First-principles data

crystal & symmetry & system & theory & result & experimental value \\
\hline
Ti$_{2}$TaNi$_{2}$PdGe$_{3}$ & Amm2, #38 & +0.75% biaxial strain in the (001) plane & DFT-PBEsol & maximum distance from Ta to its first-shell neighbors 3.274 Å; perpendicular strain ε$_{⊥}$ along the (001) normal -0.657 % & - \\
RbNaLi$_{2}$O$_{2}$ & Pmn2$_{1}$, #31 & +2.4% uniaxial strain along [001], other dimensions held & PET-MAD-S 1.6 (machine-learned potential) & total energy per atom referenced to zero strain 0.709 meV atom⁻¹; applied uniaxial stress (σ > 0 for tension) 0.591 GPa & - \\
PbMgCdSn$_{2}$S$_{5}$ & Amm2, #38 & - & DFT-PBE & ρ 5.203 g/cm³; average nearest-neighbor distance 2.663 Å; lattice parameter a 5.745 Å; unit cell dimension b 5.765 Å; c-axis lattice parameter 28.59 Å & - \\
GaN & - & +0.75% biaxial strain in the (0001) plane & PET-OMat-S+D3(BJ) (machine-learned potential) & total energy per atom referenced to zero strain 1.680 meV atom⁻¹; average in-plane stress (tensile positive) 3.115 GPa & - \\
CaCdF$_{4}$ & P4/mmm, #123 & +0.8% biaxial strain in the (100) plane & GW (G0W0 from PBEsol) & calculated direct gap E$_{g}$,dir 7.120 eV & - \\
FePtSb & P$\bar{6}$2m, #189 & at 6 GPa & MACE-MPA-0 (machine-learned potential) & atomic volume 16 Å³/atom & - \\
Li2InGaO4 & P-6m2 & - & LDA+U & orientationally averaged effective hole mass (harmonic average) 1.480 m0 & - \\
HfTiO$_{4}$ & I$\bar{4}$m2, #119 & -1.6% biaxial strain in the (001) plane & MACE-MPA-0 (machine-learned potential) & lowest zone-center optical phonon frequency (negative if imaginary) -89.68 cm⁻¹ & - \\
Sn$_{2}$CSi & P3m1, #156 & +1.2% uniaxial strain along [0001] & DFT (r2SCAN) & density of electronic states g(E) within roughly 0.2 eV on either side of the Fermi level 0.146 states/eV per atom & - \\
PbSi$_{4}$C$_{5}$ & R3m, #160 & +2.4% biaxial strain in the (0001) plane, other dimensions held & DFT-PBE & orientationally averaged effective hole mass (harmonic average) 0.615 m0; total energy per atom referenced to zero strain 18.48 meV atom⁻¹; average in-plane stress (tensile positive) 10.03 GPa & - \\
InGaAlN3 & P3m1 & - & PET-OMAD-S+D3(BJ) (machine-learned potential) & C$_{44}$ 65.78 GPa; Poisson's ratio ν$_{H}$ in the Hill approximation 0.297; empirical Vickers hardness estimate 12.09 GPa; polycrystalline P-wave velocity 6.934 km/s; isotropic aggregate V$_{S}$ 3.727 km/s; elastic-constant Debye temperature T$_{D}$ 538.5 K & - \\
alpha-Si3N4 & P31c & - & DFT-PBE & calculated energy band gap 4.7 eV & optical gap 5.6 eV (powder, diffuse reflectance edge) \\
Nb2MnB2 & P4/mbm & spins alternating (100) planes & DFT-PBEsol & net magnetic moment μ 0.0 Bohr magnetons per atom & - \\
NbMo$_{2}$ & I4/mmm, #139 & - & SevenNet-0 (machine-learned potential) & compression modulus 223 GPa & - \\
Nb$_{3}$ZrN$_{4}$ & C2/m, #12 & - & DFT (r2SCAN) & ρ 7.961 g/cm³; average nearest-neighbor distance 2.185 Å; lattice parameter a 10.41 Å; unit cell dimension b 3.124 Å; c-axis lattice parameter 5.538 Å; conventional unit-cell parameter β 99.36 deg & - \\
Na$_{2}$SiO$_{3}$ & Cmc2$_{1}$, #36 & - & DFT (r2SCAN) & atomic volume 13 Å³/atom & volume 12.58 Å³/atom (diffraction) \\
Zn$_{6}$SSe$_{2}$Te$_{3}$ & P3m1, #156 & - & DFT-PBEsol & orientationally averaged effective hole mass (harmonic average) 0.221 m0 & - \\
In$_{3}$Al$_{3}$N$_{4}$P$_{2}$ & P3m1, #156 & - & DFT (r2SCAN) & ρ 4.663 g/cm³; average nearest-neighbor distance 2.091 Å; lattice parameter a 3.578 Å; c-axis lattice parameter 17.46 Å; P-site bond length averaged over the 4 nearest neighbours 2.317 Å & - \\
GeBi$_{2}$S$_{2}$Te$_{2}$ & R3m, #160 & - & DFT (LDA) & density of electronic states g(E) within roughly 0.2 eV on either side of the Fermi level 0.134 states/eV per atom & - \\
CuBiS2 & P3m1 & - & DFT-PBEsol & ρ 6.210 g/cm³; average nearest-neighbor distance 2.381 Å; lattice parameter a 3.818 Å; c-axis lattice parameter 7.131 Å; average distance from the S site to the atoms in its nearest-neighbour shell 2.253 Å & CuBiS2 (emplectite, Pnma): density 6.38 g/cm³ \\
MnFeAs & P4/nmm, #129 & - & DFT-PBEsol & atomic volume 13 Å³/atom & volume 14.00 Å³/atom (diffraction) \\
GaAl$_{2}$N$_{2}$P & P2$_{1}$, #4 & - & DFT-PBE & lattice parameter a 5.856 Å; unit cell dimension b 5.474 Å; c-axis lattice parameter 5.864 Å; ρ 3.707 g/cm³; average nearest-neighbor distance 2.003 Å; conventional unit-cell parameter β 119.5 deg & - \\
GeBi$_{2}$Ga$_{2}$Te$_{7}$ & P$\bar{3}$m1, #164 & - & rVV10 & lowest zone-center optical phonon frequency (negative if imaginary) -72.66 cm⁻¹ & - \\
Pb$_{2}$CdF$_{6}$ & I4/mmm, #139 & - & r²SCAN+rVV10 & orientationally averaged effective hole mass (harmonic average) 1.012 m0 & - \\